compound, space group, case, theory, remark, result, measured
CoCaC2, Amm2, -, r2SCAN meta-GGA, -, mean atomic volume 12.6 Å³ per atom, -
Ti3Hf2N4, P-3m1, copper interstitial defect, r2SCAN meta-GGA, -, binding energy of a single interstitial Cu atom -2.35 eV; effective volume of one added copper atom 13.0 Å³; change in total magnetization of the cell upon insertion of one Cu atom 0.00 Bohr magnetons, -
Y4C3, I-43d, -, r2SCAN meta-GGA, -, rigidity modulus 28 GPa; E-modulus 76 GPa, -
Ni4Ge3Si, P21/m, (001) surface, r2SCAN meta-GGA, "on (001), nearest to Ge and Ni", "ΔE‡_diss(H2O*, r²SCAN) 1.07 eV; activation barrier Ea for dissociative adsorption of H2O(g) calculated with the r2SCAN functional 0.55 eV; dissociative chemisorption energy of H2O with fragments on neighbouring sites at the r²SCAN level -0.58 eV; r2SCAN transition-state energy for H2O dissociation 0.554 eV", -
Ga2Zn3Cu4, P4/mmm, -, r2SCAN meta-GGA, -, net magnetic moment μ 0.00 Bohr magnetons per atom, -
CeSrN2, R-3m, neutral nitrogen vacancy, r2SCAN meta-GGA, -, vacancy-induced change in total magnetic moment 0.99 Bohr magnetons, -
Zr48Si15Bi, P1, -, r2SCAN meta-GGA, -, crystallographic density Dx 6.22 g/cm3; decomposition energy (negative if stable) 29 meV/atom; crystal binding energy relative to isolated atoms 5.97 eV/atom; electronic density of states at the Fermi level N(EF) 0.99 per eV per atom, -
CrYB4, Pbam, -, HSE06 hybrid DFT, -, calculated electronic band gap 0.00 eV, "band gap 0.2 eV (orthorhombic CrYB4 type, 300 K, X-ray absorption and emission spectroscopy)"
C54 TiSi2, Fddd, -, r2SCAN meta-GGA, -, bulk elastic modulus 149 GPa, "bulk modulus 148.9 GPa (single crystal, Hill average of Nakamura's measured elastic constants)"
Al4IrPrSi2, P4/mmm, -, r2SCAN meta-GGA, -, crystallographic density Dx 5.71 g/cm3; decomposition energy (negative if stable) -23 meV/atom; electronic density of states at the Fermi level N(EF) 0.23 per eV per atom, -
CuV23Sc4Ge24, C2, -, r2SCAN meta-GGA, -, bulk elastic modulus 136 GPa, -
Ga4HgP4Se, R3m, germanium at the phosphorus position, a hydrogen-like model (on r2SCAN's band mass), a hydrogen-like estimate, defect acceptor level above the valence band edge 0.05 eV; deepest defect level measured from the nearest band edge 0.05 eV, -
Zn9Pt2La, I4_1/amd, "(1 1 0) facet, slab: large", r2SCAN meta-GGA, -, ΔE_Cl* (r2SCAN) -2.12 eV; r2SCAN-calculated adsorption energy E_ads for OH -1.37 eV; ΔE(Cl*) − ΔE(OH*) computed with r2SCAN -0.749 eV, -
LaC2IO6, C2/c, (1 1 -1) facet, r2SCAN+rVV10, -, surface energy γ 0.67 J/m^2, -
Bi4Pt3Te2, P3, -, r2SCAN+rVV10, -, crystallographic density Dx 12.33 g/cm3; decomposition energy (negative if stable) 1 meV/atom; crystal binding energy relative to isolated atoms 4.06 eV/atom; electronic density of states at the Fermi level N(EF) 0.41 per eV per atom, -
orthorhombic sodium metatantalate, Pnma, -, HSE06 hybrid DFT, -, calculated electronic band gap 4.21 eV, band gap 4.0 eV (orthorhombic perovskite)
CuNbO3, C2/m, -, r2SCAN meta-GGA, -, mean atomic volume 13.8 Å³ per atom, volume 13.54 Å³/atom (diffraction)
Ga3CuAs2Te2, P-4m2, -, HSE06 hybrid DFT, -, calculated min. direct gap 0.86 eV; calculated band-gap energy (incl. SOC) 0.68 eV, -
In4CdAs4Se, R3m, -, a search for surface states (r2SCAN), may differ on a face or cut of like energy, calculated in-gap extent of unoccupied surface states below the bulk CBM 0.00 eV; calculated extension of filled surface states into the gap from the valence band edge 0.08 eV; calculated portion of the bandgap spanned by surface states 0.08 eV, -
Ir3InGa2, P4/mmm, (110) surface, r2SCAN meta-GGA, -, surface energy γ 1.59 J/m^2, -
ZrLa4N4, C2/m, -, r2SCAN meta-GGA, -, rigidity modulus 59 GPa; E-modulus 140 GPa, -
Tl6Hg, R-3, -, r2SCAN+rVV10, -, elongation ratio of the Wulff shape 1.04; flatness of the equilibrium crystal habit 1; proportion of the equilibrium particle surface occupied by the dominant facet type 29 %; weighted surface energy γ̄ (Wulff shape) 0.485 J/m^2; formation energy ΔEf for a 5 nm crystallite 0.112 eV/atom; Wulff crystal sphericity 0.96, -
Be2Y2SiO7, P-42_1m, (1 0 0) facet, DFT-LDA, -, surface energy γ 1.55 J/m^2, -
Sn6CuNd2, Cmmm, (1 3 1) facet, the study of adsorption in BEEF-vdW (on RPBE's structures), -, σ(E_ads) of OH from the BEEF-vdW ensemble 0.24 eV; σ(E_ads) of OOH from the BEEF-vdW ensemble 0.34 eV; BEEF-vdW error estimate for the adsorption energy of OH relative to that of OOH 0.20 eV, -